First-principles data

PET-OMat-S (machine-learned potential) run on Zn7S4Se3 (space group R3m) finished: shear modulus (Hill average) = 30.79 GPa, Young's modulus (Hill average) = 79.32 GPa, elastic constant C11 = 105.9 GPa, elastic constant C12 = 45.52 GPa, elastic constant C13 = 33.79 GPa, elastic constant C33 = 123.8 GPa
AM05 run on CoNiCuAl3 (space group Amm2, no. 38) finished: formation energy = -0.5 eV/atom
revPBE run on tetragonal InTe (space group I4/mcm), at 2 GPa finished: volume = 33 Å³/atom [measured: InTe (Fm-3m) at ambient pressure: volume = 29.22 Å³/atom (diffraction)]
r2SCAN+rVV10 run on VTaO4 (space group P-4m2, no. 115), under 2.5 GPa finished: magnetic moment = 0.3 μB/atom
SevenNet-0 (machine-learned potential) run on AlBNP (space group P3m1, no. 156) finished: elastic constant C44 = 33.17 GPa, Poisson's ratio (Hill average) = 0.349, longitudinal speed of sound in a polycrystal = 7.803 km/s, transverse speed of sound in a polycrystal = 3.757 km/s, elastic Debye temperature = 555.3 K
DFT-PBE run on TaW6 (space group Fmmm), -2% biaxial strain in the (010) plane finished: lattice constant a = 3.132 Å, lattice constant b = 4.609 Å, lattice constant c = 31.00 Å, density = 19.06 g/cm³, mean distance to the nearest neighbour = 2.701 Å, shortest distance from Ta to its first shell of neighbours = 2.755 Å
DFT-PBE run on rock-salt niobium mononitride, under 10 GPa finished: lattice constant a = 4.378 Å, density = 8.463 g/cm³, mean distance to the nearest neighbour = 2.189 Å, shortest distance from N to its first shell of neighbours = 2.189 Å, longest distance from N to its first shell of neighbours = 2.189 Å, change in volume = -2.997 % [measured: NbN (NaCl type, Fm-3m) at ambient pressure: density = 8.4 g/cm³; NbN (rock-salt, Fm-3m) at ambient pressure: a = 4.419 Å]
DFT-PBE run on Dy4Ni4Ge5As2 (space group I4/mmm) finished: volume = 17 Å³/atom
DFT-PBE run on B2 AlRh (remark: doubtful) finished: density of states within about 0.2 eV of the Fermi level = 0.279 states/eV per atom
PET-OMat-S (machine-learned potential) run on LiScTe2 (space group R-3m, no. 166) finished: bulk modulus = 35 GPa
DFT-PBEsol run on vanadium(III) oxybromide (VOBr), two-dimensional crystal finished: work function = 4.9 eV
PET-OMat-S (machine-learned potential) run on ScAg2 (space group I4/mmm, no. 139), +1.5% [110] uniaxial strain, lateral dimensions fixed finished: energy relative to the unstrained cell = 1.963 meV/atom, uniaxial stress, positive in tension = 2.208 GPa
DFT-PBE run on Ge3Si7 (space group Cm, no. 8), biaxial ε∥ = -1%, (100) plane finished: electron effective mass = 0.27 m_e
DFT-PBEsol run on CdHgSSe (space group P3m1) finished: bulk modulus = 55 GPa
DFT-PBE run on BeLa2Sb2Te (space group P-6m2, no. 187) finished: hole mass (harmonic mean over directions) = 0.454 m_e
DFT-PBEsol run on MoWO6 (space group P4/mmm, no. 123), biaxial ε∥ = +1.5%, (001) plane finished: energy relative to the unstrained cell = 12.22 meV/atom, mean in-plane stress, positive in tension = 9.052 GPa